Simulation summary

hexagonal close-packed zinc, uniaxially strained by -2% along [0001] by r2SCAN meta-GGA (remark: without LO-TO splitting) → ω_max(Γ) 162 cm-1; vs measured: unstrained Zn (hcp, P63/mmc): highest zone-centre phonon 4.57 THz (80 K, Γ3+ mode)
Hf2Ti3C5 in R-3m, No. 166 by DFT (PBE) → lattice constant a 3.166 angstrom, lattice parameter c 38.55 angstrom, ρ 8.344 g cm⁻³, mean distance to the closest neighbouring atom 2.227 angstrom, minimum distance from C to its nearest neighbors 2.203 angstrom, largest C–ligand distance in the first coordination shell 2.283 angstrom
AlGaP2 in P-4m2, No. 115, uniaxially strained by -1.5% along [110] by GFN1-xTB (tight binding) (remark: without LO-TO splitting) → ω_max(Γ) 372 cm-1
TaGeSi in Fdd2, No. 43 by DFT (PBEsol) → average volume per atom 15 A^3/atom
galena (PbS) in Fm-3m, +3% uniaxial strain along [110], other dimensions held by DFT (PBEsol) → mean distance to the closest neighbouring atom 2.950 angstrom, minimum distance from Pb to its nearest neighbors 2.950 angstrom, largest Pb–ligand distance in the first coordination shell 2.995 angstrom
Zr2N2O in P1, No. 1, uniaxially strained by -4.5% along [001] by DFT (PBE) → calculated VBM–CBM gap 1.8 eV
FePtNi4 in P3m1, No. 156, +1% isotropic strain within the (0001) plane by DFT (PBE) → net magnetic moment μ 0.9 Bohr magnetons per atom
Bi2CrNiO6 in P4mm by DFT (PBEsol) → DOS near EF (about ±0.2 eV) 0.393 states/eV per atom, spin polarization near EF 72.35 %, largest atomic spin magnetic moment 2.245 μ_B
Hg3STe2 in P3m1, No. 156 by PBE+D3 → heat of formation -0.1 eV atom⁻¹
Sn2ZrHfO6 in Pmm2, No. 25 by LAK (remark: doubtful) → mh* (harmonic average over directions) 0.579 m0
TaNi3GeSi3 in Pm, No. 6 by r2SCAN meta-GGA → average volume per atom 13 A^3/atom
LaRh2InSn in I4mm, No. 107 by MACE-MPA-0 (machine-learned potential) → C44 11.53 GPa, Voigt-Reuss-Hill Poisson ratio ν_VRH 0.407, polycrystalline P-wave velocity 3.134 km s⁻¹, transverse sound velocity vt of the polycrystalline aggregate 1.241 km s⁻¹, Debye characteristic temperature from elastic data 147.4 K
Au4N3Br2Cl in C2, No. 5, uniaxially strained by +3% along [100] by DFT (PBE) → energy relative to the unstrained structure 2.703 meV/atom, uniaxial tensile stress (negative in compression) 1.417 GPa
Zn2HgS3 in P3m1, No. 156 by MACE-MPA-0 (machine-learned potential) → lowest q = 0 optical phonon frequency ν_opt (minus sign if imaginary) 20.85 cm-1
39R-silicon carbide by LAK (remark: doubtful: it includes the strain energy of another functional's geometry) → heat of formation -0.3 eV atom⁻¹; vs measured: SiC (β, cubic, F-43m): formation enthalpy -65.3 kJ/mol, or -0.338 eV/atom (298 K)
CrFeO3 in R32, No. 155, +2.25% biaxial strain in (11-20), no Poisson relaxation by PET-OMat-S (machine-learned potential) → energy relative to the unstrained structure 13.79 meV/atom, mean in-plane normal stress in the tension-positive convention 8.977 GPa
Pt6GeSi in P4/mmm, No. 123, external pressure of 1.5 GPa by DFT (PBEsol) → lattice constant a 3.882 angstrom, lattice parameter c 7.765 angstrom, ρ 18.04 g cm⁻³, mean distance to the closest neighbouring atom 2.718 angstrom
HfTiZr2O8 in I-42m, No. 121, -0.75% isotropic strain within the (110) plane by DFT (PBE) → average volume per atom 11 A^3/atom
SrCd2As2 in P-3m1, No. 164, uniaxially strained by +2% along [1-100] by r²SCANh → calculated minimum direct band gap 1.142 eV
barium carbonate (BaCO3) in R3m, No. 160 by MACE-MPA-0 (machine-learned potential) → lowest q = 0 optical phonon frequency ν_opt (minus sign if imaginary) 121.5 cm-1
rutile SnO2 in P42/mnm, -0.75% uniaxial strain along [001] by rigid-ion Morse (force field) → energy relative to the unstrained structure 0.751 meV/atom, uniaxial tensile stress (negative in compression) -2.659 GPa
AgAlO2 in Pna21, +2.4% biaxial strain in the (010) plane by WC → energy relative to the unstrained structure 5.707 meV/atom, mean in-plane normal stress in the tension-positive convention 3.036 GPa
FeZn2O3 in C2/c by PBE+U → net magnetic moment μ 0.0 Bohr magnetons per atom
SnSiO4 in C2, No. 5, uniaxially strained by +2% along [001] by DFT (PBEsol) → average volume per atom 18 A^3/atom
RuIr in P-6m2, No. 187, +1% isotropic strain within the (10-10) plane by DFT (PBEsol) → DOS near EF (about ±0.2 eV) 0.900 states/eV per atom, ⟨vF⟩ 5.473 10⁵ m/s, energy relative to the unstrained structure 6.417 meV/atom, mean in-plane normal stress in the tension-positive convention 7.344 GPa
Sb4Al2P3As3 in P3m1 by PBE+D3(BJ) → average volume per atom 28 A^3/atom
antimony (Sb) in Im-3m, No. 229 by DFT-LDA → average volume per atom 25 A^3/atom; vs measured: Sb (R-3m): volume 30.20 Å³/atom (diffraction)
PbSn4S5 in I4/mmm, No. 139, +1.6% isotropic strain within the (001) plane by MACE-MPA-0 (machine-learned potential) → average volume per atom 26 A^3/atom
ErZn5 in P6/mmm, No. 191, uniaxially strained by -1% along [0001] by DFT (PBE) (remark: doubtful: the cells may be in different spin or electronic states, so their differences needn't come from the stated change) → lattice constant a 5.353 angstrom, ρ 7.886 g cm⁻³, mean distance to the closest neighbouring atom 2.686 angstrom, minimum distance from Er to its nearest neighbors 3.091 angstrom, largest Er–ligand distance in the first coordination shell 3.400 angstrom, mean strain normal to the load axis 0.170 %; vs measured: unstrained ErZn5 (P6/mmm): a = 5.388, c = 4.185 Å (diffraction)
chalcopyrite silver indium selenide in I-42d, No. 122 by DFT (PBE) (remark: doubtful: it includes the strain energy of another functional's geometry) → heat of formation -0.4 eV atom⁻¹; vs measured: formation enthalpy -241.8 kJ/mol, or -0.6265 eV/atom
VAsO5 in P21/c by r2SCAN meta-GGA → net magnetic moment μ 0.0 Bohr magnetons per atom
B4N3P in Pmm2, No. 25, uniaxially strained by +3.6% along [010] by DFT (PBEsol) → lattice constant a 2.708 angstrom, b lattice parameter 5.707 angstrom, lattice parameter c 3.808 angstrom, ρ 3.280 g cm⁻³, mean distance to the closest neighbouring atom 1.643 angstrom, minimum distance from N to its nearest neighbors 1.584 angstrom